Simulation summary

1. tetragonal ThNi<sub>2</sub>Ge<sub>2</sub> (I4/mmm, No. 139), +1.5% biaxial strain in the (001) plane: AM05 calculated energy band gap 0.00 eV
2. hexagonal IrCu (P-6m2, No. 187), +0.75% biaxial strain in the (0001) plane: DFT (r2SCAN) calculated energy band gap 0.00 eV
3. rhombohedral Ga<sub>6</sub>AlP<sub>7</sub> (R3m, No. 160): DFT (PBE) calculated energy band gap 1.60 eV
4. trigonal Hf<sub>2</sub>TaC<sub>2</sub>N (P-3m1, No. 164): WC calculated energy band gap 0.00 eV
5. trigonal WMoSTe<sub>3</sub> (P3m1, No. 156), +1% uniaxial strain along [11-20]: HSEsol calculated energy band gap 0.82 eV
6. SiS2 (P63/mmc): DFT (PBE) calculated energy band gap 0.00 eV
7. LaBiSc2O6 (#164): PBEsol0 calculated energy band gap 3.09 eV
8. ZrSnTe<sub>4</sub>, isolated sheet, +3.2% biaxial strain in its plane: DFT (LDA) calculated energy band gap 0.00 eV
9. Li2HfMoO6 (R-3): PBEsol0 calculated energy band gap 4.19 eV
10. cubic ordered Ga<sub>0.25</sub>Al<sub>0.75</sub>N (P-43m, No. 215): GW (G0W0@PBE) calculated energy band gap 4.72 eV; vs experiment: Ga0.25Al0.75N (alloy, wurtzite, P63mc): band gap = 5.25 eV (film, 300 K, deep-UV photoluminescence)
11. orthorhombic CoCu<sub>3</sub>Al<sub>3</sub> (Imm2, No. 44), +2.25% biaxial strain in the (100) plane, other dimensions held: DFT (PBE) calculated energy band gap 0.00 eV
12. hexagonal ordered W<sub>0.5</sub>Mo<sub>0.5</sub>Te<sub>2</sub> (P-6m2, No. 187), -1.6% uniaxial strain along [1-100]: PBE0@PBE calculated energy band gap 1.76 eV
13. BaSnP2O8 (P-3m1): HSE06@PBE calculated energy band gap 5.35 eV; vs experiment: BaSnP2O8 (C2/m): optical gap = 3.65 eV (UV absorption edge, UV-Vis absorption)
14. Nb3Sb (Pm-3n), +1% uniaxial strain along [110]: RPBE calculated energy band gap 0.00 eV; vs experiment: unstrained Nb3Sb (Pm-3n): band gap = 0 eV (a metal, no gap)
15. Ge3Si7 (R3m), on the lattice of Sn3Si7: DFT (r2SCAN) calculated energy band gap 0.84 eV; vs experiment: Si0.7Ge0.3 (alloy, amorphous): optical gap = 1.5 eV (film, hydrogenated (a-SiGe:H), Tauc plot)
16. trigonal ZrTa<sub>2</sub>Ge<sub>3</sub> (P-3m1, No. 164): DFT (PBE) calculated energy band gap 0.00 eV